Simulation summary

NaNbN₂ [R3̄m], +1% biaxial strain in the (0001) plane by r²SCAN → calculated Eg (direct) 1.552 eV
Sn₃SiO₈ [Immm], Imm2 order by PBE+D3(BJ) (remark: doubtful: it includes the strain energy of another functional's geometry) → energy relative to the ordered Immm structure -0.044 meV atom⁻¹
CaSe₂ [I4/mmm], +3% uniaxial strain along [001] by PBE+D3(BJ) → average transverse strain 0.022 %
Sc2NF2Br [P-6m2] by PET-MAD-S 1.6 (machine-learned potential) → isotropic shear modulus μ (Hill approximation) 48.42 GPa, E_VRH 126.0 GPa, stiffness matrix element C11 228.0 GPa, stiffness matrix element C12 107.6 GPa, stiffness matrix element C13 37.80 GPa, stiffness matrix element C33 164.3 GPa
L12 Ni₃Pd by PBEsol → density 10.18 g cm⁻³, mean nearest-neighbour distance 2.535 angstrom, a 3.585 angstrom, ⟨dNN⟩ (Ni site, 12-fold coordination) 2.535 angstrom
Sn₄SSe₃ [Pm] by rev-vdW-DF2 (remark: doubtful) → mh* (harmonic average over directions) 0.391 m0
RuNiSi [F4̄3m] by r²SCAN → bulk modulus 208 GPa
NaLaPb₂O₆ [P4/mmm] by PBEsol → volume 15 A^3/atom
Mg₃CdZn₄O₈ [Pm] by HSE06@PBE → calculated Eg (direct) 3.023 eV
B2 RhAl [Pm3̄m] by AM05 → Poisson's ratio (Voigt–Reuss–Hill average) 0.292, vL (polycrystal) 6.518 km/s, isotropic aggregate VS 3.535 km/s, θD from elastic constants 497.4 K
WMo₇N₈ [P3m1], -4.5% biaxial strain in the (0001) plane by revTPSS → electronic DOS in a window of about ±0.4 eV centered on the Fermi energy 0.500 states/eV per atom, total energy per atom referenced to zero strain 83.58 meV atom⁻¹, mean in-plane stress σ∥ (positive = tensile) -31.03 GPa
Pt₄GeSi₃ [Pm], -0.8% uniaxial strain along [010] by PBE → distance from Pt to its farthest first-shell neighbor 3.049 angstrom, average transverse strain 0.312 %
CdZnSe₂ [Cm] by PBEsol → electron effective mass 0.07 m0
FeCo₂CSn [P4/mmm], +1.5% biaxial strain in the (001) plane by PET-OMat-S (machine-learned potential) → volume 11 A^3/atom
GaSb, on the lattice of AlSb by r²SCAN → isotropic shear modulus μ (Hill approximation) 33.83 GPa, E_VRH 82.20 GPa, stiffness matrix element C11 80.70 GPa, stiffness matrix element C12 31.76 GPa, stiffness matrix element C44 42.02 GPa; vs measured: unstrained GaSb (F-43m): shear modulus = 34.2 GPa (isotropic average of measured elastic constants), Young's modulus = 85 GPa (polycrystal, 298 K), C11 = 88.4 GPa (at 298 K, from ultrasonic wave velocities), C12 = 40.2 GPa (300 K), C44 = 43 GPa
Pb₂BiVO₆ [P4/mmm] by revTPSS (remark: not the ground state) → net magnetization 0.1 Bohr magnetons per atom